Calculations on the barium gallium niobium oxide Ba2GaNbO6 in Fm-3m with PBEsol yield a calculated direct band gap of 3.406 eV.
With HSE06, we obtain for the cesium copper germanide CsCuGe2 in P4_2/mmc a calculated direct band gap of 1.272 eV.
Calculations on B2NAs in P-4m2 (+1.6% uniaxial strain along [001], other dimensions held) with CAM-B3LYP yield a calculated direct band gap of 3.905 eV.
Calculations on K5AuP2 in R-3m with TPSSh yield a calculated direct band gap of 1.878 eV.
Calculations on BaMgPH in P6_3mc (-1% biaxial strain in the (0001) plane) with HSE06 yield a calculated direct band gap of 2.336 eV, an energy difference ΔE with respect to the unstrained lattice of 1.521 meV/atom and an average of the two in-plane principal stresses (tension taken as positive) of -1.073 GPa.
With mTASK, we obtain for the sodium aluminum selenide NaAlSe2 in I4/mcm a calculated direct band gap of 5.108 eV.
Calculations on MgZnSiO4 in Imma with DD-r2SCANH+SOC yield a calculated direct band gap of 6.594 eV.
Calculations on In3Al2P4N in R3m with HSE06 yield a calculated direct band gap of 0.209 eV.
Calculations on Ag3PO4 in P-3m1 (+1% uniaxial strain along [11-20], other dimensions held) with r2SCAN+D4 yield a calculated direct band gap of 1.137 eV.
With mBEEF, we obtain for GeSi3 in P3m1 (+2.4% biaxial strain in the (0001) plane, other dimensions held) (remark: doubtful: the cells may differ in a second way, such as a distortion that only some of them made, so their differences needn't come from the stated change) a calculated direct band gap of 0.913 eV.
With r²SCAN, we obtain for RaSrBiAsO6 in R3 a calculated direct band gap of 2.895 eV.
Calculations on the barium strontium cadmium arsenide BaSrCdAs2 in Cmc2_1 with TASK yield a calculated direct band gap of 1.605 eV.
With LDA (VWN), we obtain for h-BN in P63/mmc (-2.4% biaxial strain in the (0001) plane) a calculated direct band gap of 4.602 eV. In the lab, BN (hexagonal (layered), P63/mmc) shows a smallest direct gap of 6.42 eV (film, 300 K, photocurrent excitation spectroscopy).
Calculations on the cadmium zinc selenide Cd4Zn3Se7 in R3m with HSE06 yield a calculated direct band gap of 1.621 eV.
Calculations on Na2O in P42/mnm with HSE06 yield a calculated direct band gap of 2.326 eV.
Calculations on In2GaAsPSb in Cm with HSE06 yield a calculated direct band gap of 0.460 eV and a harmonic mean of the directional hole effective masses of 0.091 mₑ.